DFT results

Calculations on Cl2INa [C2/c] (biaxially strained by +2% in the (001) plane, cell otherwise fixed) with PBEsol yield a calculated band gap of 1.59 eV.
With HSE06, we obtain for CoNiSn4 [P4/mmm] a calculated band gap of 0.00 eV.
With HSE06, we obtain for NiPdTi5V [Pmm2] a calculated band gap of 0.00 eV.
Calculations on OsGaTl [I4mm] with HSE03 yield a calculated band gap of 0.00 eV.
Calculations on CuGaNi3Zr [R3m] with r2SCAN yield a calculated band gap of 0.00 eV.
With PBEsol, we obtain for Sr2HfTe4 [Pbam] a calculated band gap of 0.22 eV.
Calculations on Li9NSe3 [Pm-3m] with DSH yield a calculated band gap of 3.90 eV.
As measured, SnS2 (P63mc) has a band gap of 2.22 eV (4-layer polytype, optical absorption). Calculations on 4H-tin disulfide with HSE06+D3 yield a calculated band gap of 2.35 eV.
In the lab, Ag3AsO4 (P-43n) shows a band gap of 1.6 eV (powder). With MVS, we obtain for Ag3AsO4 [R3c] a calculated band gap of 0.57 eV.
Calculations on Hg2MgTe3 [Cmc21] with WC yield a calculated band gap of 0.49 eV.
Calculations on beta-Y2Si2O7 [C2/m] with HSE06 yield a calculated band gap of 6.59 eV.
In the lab, unstrained TiB2 (P6/mmm) shows a band gap of 0 eV (a metal, no gap). With HSE06, we obtain for hexagonal titanium diboride (ε_[11-20] = -1.5%, uniaxial) a calculated band gap of 0.00 eV.
With MS-B86bl, we obtain for B4TiY [Pmmm] a calculated band gap of 0.00 eV.
With r2SCAN, we obtain for Ba2HfS4 [I4/mmm] a calculated band gap of 1.18 eV.
Calculations on ordered Ba0.5Sr0.5Te [P4/mmm] (under an applied pressure of 3 GPa) with r2SCAN yield a calculated band gap of 1.86 eV.
With r2SCAN+SOC, we obtain for GaInSrZn2 [Imm2] a calculated band gap of 0.00 eV.